According to GGA-PBE, lead zirconium oxide (PbZrO3) (Amm2) (-1.2% biaxial strain parallel to (001)) has a longest Zr–neighbour distance in the first coordination sphere of 2.251 Å and a strain perpendicular to the (001) plane of 1.142 %.

At the GLLB-SC level, Li2TaNbO6 (R3) (+1.5% biaxial strain parallel to (11-20)) shows a calculated band gap E_g of 5.91 eV.

At the DFT-LDA level, rhenium selenide sulfide (ReSeS) (P-3m1) (remark: doubtful: it includes the strain energy of another functional's geometry) shows an E_f of -0.27 eV/atom.

According to rev-vdW-DF2, In4ISe2S (Cm) (at 4 gigapascals) has a unit-cell parameter a of 10.71 Å, a lattice constant b of 7.031 Å, a lattice parameter c of 7.748 Å, a mass density of 6.284 g cm⁻³, a mean nearest-neighbour (NN) spacing of 2.801 Å and a shortest Se–X distance (X in the first shell) of 2.673 Å.

According to DFT-LDA, orthorhombic silicon(IV) selenide (+1.5% biaxial strain parallel to (001)) (remark: doubtful: it relaxed to a cell whose proportions differ from the given one's by over 8%) has an electron effective mass m* of 0.52 m₀.

At the PBE+U level, NaFeHf2F11 (C2/m) shows a volume of 14.7 A^3/atom.

According to r2SCAN+rVV10, InGaSSe (R3m) (-0.8% biaxial strain parallel to (0001)) has a calculated min. direct gap of 1.333 eV.

According to GGA-PBEsol, Sr2HfRuO6 (C2/m) (+0.5% biaxial strain parallel to (100)) has a volume of 12.8 A^3/atom.

According to r2SCAN meta-GGA, LiPbGe (P63/mmc) (remark: without LO-TO splitting) has a maximum zone-center phonon frequency (no LO-TO splitting) of 286 cm^-1.

At the r2SCANh level, gallium monosulfide (GaS) (R-3m) (ε_biax = +2.4% in the (0001) plane, all other strains zero) shows a calculated min. direct gap of 1.872 eV. Experiment gives GaS (3-layer polytype, R-3m) a band gap of 2.55 eV (film, room-temperature photoluminescence).

At the r2SCAN meta-GGA level, gamma′-Fe4C (remark: doubtful) shows a volume of 11.0 A^3/atom.

At the LDA (VWN) level, SmPd2Ga2 (I4/mmm) (+2% biaxial strain in the (110) plane, other dimensions held) shows a magnetization M of 1.20 Bohr magnetons per atom.

At the r2SCAN meta-GGA level, Sc3InAlN5 (Cm) (+1.2% biaxial strain parallel to (100)) shows a unit-cell parameter a of 10.50 Å, a lattice constant b of 3.193 Å, a lattice parameter c of 7.792 Å, a mass density of 5.094 g cm⁻³, a mean nearest-neighbour (NN) spacing of 2.172 Å and a shortest N–X distance (X in the first shell) of 2.119 Å.

At the PBE+D3(BJ) level, HfSnS4 (P2/m) shows an E_f of -1.05 eV/atom.

According to PET-OMAD-S (machine-learned potential), Nb2AsP (Imm2) has a volume of 16.4 A^3/atom.

According to HSE06 hybrid DFT, WVO4 (Pmma) (ferromagnetically ordered) has a calculated band gap E_g of 0.00 eV.

At the SevenNet-0 (machine-learned potential) level, NbMoN2 (Pmm2) shows an isotropic shear modulus μ (Hill approximation) of 114.4 GPa, an aggregate Young's modulus Y (VRH) of 302.5 GPa, a ν_H of 0.322, an isotropic aggregate V_P of 7.201 km s⁻¹, an isotropic aggregate V_S of 3.688 km s⁻¹ and a Debye temperature from elastic constants of 558.1 K.

According to GGA-PBEsol, ordered Si0.5Ge0.5 (Imm2) has a mass density of 3.930 g cm⁻³, a mean nearest-neighbour (NN) spacing of 2.389 Å, a unit-cell parameter a of 3.924 Å, a lattice constant b of 3.924 Å, a lattice parameter c of 27.63 Å and an average distance from the Si site to its 4 nearest neighbors of 2.386 Å.

According to r2SCAN meta-GGA, sodium bismuth disulfide (NaBiS2) (P4/mmm) (at 1 gigapascals) has a dilatation ΔV/V of -1.559 %.

At the GGA-PBE level, ZnAl2S2Se2 (Cmm2) shows a volume of 22.8 A^3/atom.

According to GGA-PBEsol, Co2PtNi (Cmmm) has a volume of 11.8 A^3/atom.

At the AM05 level, AlInO3 (R3c) (+0.8% biaxial strain parallel to (0001)) (remark: doubtful) shows a hole effective mass (harmonic mean over directions) of 3.324 m₀.

At the GGA-PBEsol level, LiAgClBr (P4/mmm) shows a hole effective mass (harmonic mean over directions) of 0.502 m₀, an isotropic shear modulus μ (Hill approximation) of 13.36 GPa, an aggregate Young's modulus Y (VRH) of 36.34 GPa, a C11 of 58.21 GPa and a C12 of 35.06 GPa.

According to PET-OMat-S (machine-learned potential), tungsten mononitride (WN) (F-43m) has an E − E_WZ of 266.2 meV atom⁻¹.